Q: What does SCAN give for MgVFe4 (space group F-43m) (on the lattice of MgTiFe4) (remark: doubtful)?
A: The electronic density of states near the Fermi level (within about 0.2 eV) is 0.388 states/eV per atom, the spin polarization near the Fermi level is -10.04 % and the maximum atom-resolved spin moment is 2.552 μB.

Q: What does DFT (PBEsol) give for strontium scandium tantalum oxide (Sr₂ScTaO₆) (space group No. 87) (remark: without LO-TO splitting)?
A: The ω_max(Γ) is 828 cm⁻¹.

Q: What does DD-r2SCANH give for lithium silver indium chloride (Li₂AgInCl₆) (space group No. 146)?
A: The calculated Eg^dir is 5.235 eV.

Task: estimate the DFT (r2SCAN) result for chalcopyrite ZnGeAs₂ (+3.6% (001) biaxial strain).
Answer: lowest zone-center optical phonon frequency (negative if imaginary) 75.47 cm⁻¹

Q: What does hybrid DFT (HSE06) give for Sn₃AsO₄F₃ (space group No. 146) (remark: doubtful: it includes the strain energy of another functional's geometry)?
A: The E_f is -1.70 eV/atom.

Task: estimate the mTASK result for chromium iron fluoride (CrFeF₆) (space group No. 148) (remark: not the ground state; doubtful).
Answer: electron effective mass m* 5.78 mₑ

Task: estimate the DFT (r2SCAN) result for NbAsP (space group No. 12) (sheared by +2.4% between the [001] and [010] axes).
Answer: lowest zone-center optical phonon frequency (negative if imaginary) 144.1 cm⁻¹

When Mg3CdTe4 (alloy, F-43m) is measured, the band gap is 2.8 eV (film).
Task: estimate the DFT-LDA result for magnesium cadmium telluride (Mg₃CdTe₄) (space group No. 215) (-1.5% [111] uniaxial strain, lateral dimensions fixed).
Answer: calculated energy band gap 1.63 eV

Q: What does HSE12s give for Pt₆CdAg₃ intermetallic (space group No. 6) (+2.25% (010) biaxial strain)?
A: The calculated energy band gap is 0.00 eV.

Task: estimate the r2SCAN+D4 result for Zn3PI3 (space group Pm).
Answer: calculated energy band gap 2.55 eV

Task: estimate the DFT (PBEsol) result for yttrium indium sulfide (Y₂InS) (space group No. 166).
Answer: E_f -1.33 eV/atom

Measurements on In2S3 (I41/amd) find a band gap of 2.1 eV.
Task: estimate the DD-r2SCANH result for indium sulfide (In₂S₃) (space group No. 109).
Answer: calculated energy band gap 3.71 eV

Task: estimate the MS-PBEl result for Nb₂Pt intermetallic (space group No. 140).
Answer: mean atomic volume 17.5 Å^3/atom

In the lab, Cd0.6Mg0.4Te (alloy, F-43m) shows a band gap of 2.35 eV (film, 5 K).
Q: What does DFT-LDA give for cadmium magnesium telluride (Cd₃Mg₂Te₅) (space group No. 44)?
A: The calculated Eg^dir is 1.187 eV.

Task: estimate the PET-OMat-S+D3(BJ) (machine-learned potential) result for AlB₄N₅ (space group No. 160) (-0.5% (0001) biaxial strain).
Answer: direction-averaged lattice contribution to the thermal conductivity at 300 K 203.7 W/(m·K), κ_lat ⊥ c at 300 K 265.4 W/(m·K) and direction-averaged lattice contribution to the thermal conductivity at 300 K with every element isotopically pure 248.1 W/(m·K)

In the lab, Cd2SiO4 (Fddd) shows a size of the birefringence of 0.014 (at 589 nm).
Q: What does r2SCAN+D3(BJ)-ATM give for Cd2SiO4 (space group I-42m)?
A: The lowest zone-center optical phonon frequency (negative if imaginary) is 94.69 cm⁻¹, the ⟨ε∞⟩ is 3.135, the orientationally averaged refractive index in the long-wavelength limit is 1.770 and the double refraction (ne − no) is -0.042.

Task: estimate the DFT (PBEsol) result for thallium palladium mercury bromide (Tl₂PdHgBr₆) (space group No. 12).
Answer: E_f -0.68 eV/atom

Task: estimate the PBEsol+D3(BJ)+SOC result for InGa4AlP6 (space group P3m1).
Answer: calculated Eg^dir 0.872 eV

Q: What does r2SCAN+D3(BJ) give for AlSiS (space group No. 166) (-0.75% (0001) biaxial strain)?
A: The perpendicular strain ε⊥ along the (0001) normal is 0.495 %.

Q: What does DFT-LDA give for wurtzite InN (space group P63mc)?
A: The lowest zone-center optical phonon frequency (negative if imaginary) is 84.78 cm⁻¹.

Q: What does DFT (r2SCAN) give for Ga₄Se₂TeS₃ (space group No. 1)?
A: The mean atomic volume is 24.8 Å^3/atom.

Q: What does DFT (r2SCAN) give for hafnium carbide (Hf₂C) (space group No. 162)?
A: The electronic density of states near the Fermi level (within about 0.2 eV) is 0.804 states/eV per atom.

Task: estimate the HISS result for MgPt₅ intermetallic (space group No. 65) (uniaxial strain ∥ [100]: +0.75%).
Answer: mean atomic volume 15.0 Å^3/atom

Task: estimate the r2SCAN-L result for barium strontium molybdenum oxide (BaSrMo₂O₈) (space group No. 119).
Answer: electron effective mass m* 1.24 mₑ

Task: estimate the r2SCAN-L result for niobium boride (Nb₂B₃) (space group No. 44).
Answer: calculated energy band gap 0.00 eV

Q: What does HSEsol give for niobium tantalum ruthenium carbide (NbTaRuC) (space group No. 187)?
A: The calculated energy band gap is 0.00 eV.

As measured, unstrained Sn (I41/amd) has a band gap of 0 eV (a metal, no gap).
Q: What does hybrid DFT (HSE06) give for beta-Sn (+0.8% (100) biaxial strain)?
A: The calculated energy band gap is 0.00 eV.

As measured, unstrained CdS (F-43m) has a volume of 24.81 Å³/atom (diffraction).
Task: estimate the DFT-LDA result for zincblende CdS (space group No. 216) (uniaxial strain ∥ [111]: +0.8%).
Answer: mean atomic volume 24.1 Å^3/atom

Task: estimate the PET-OMat-S (machine-learned potential) result for WV2C2Si (space group P63/mmc).
Answer: elastic modulus C44 152.3 GPa, Poisson's ratio from the Hill-averaged bulk and shear moduli 0.263, aggregate compressional wave velocity VP 6.779 km/s, speed of sound (shear waves, polycrystal) 3.842 km/s and Debye temperature ΘD from the average sound velocity 568.4 K

Task: estimate the HSE12 result for sodium osmium fluoride (NaOsF₆) (space group No. 166).
Answer: electron effective mass m* 5.88 mₑ

Q: What does DFT (r2SCAN) give for MgZnCdBeSe4 (space group I-4)?
A: The hole effective mass mh* harmonically averaged over directions is 0.514 mₑ.

Task: estimate the hybrid DFT (HSE06) result for Ta₅Rh intermetallic (space group No. 12).
Answer: calculated energy band gap 0.00 eV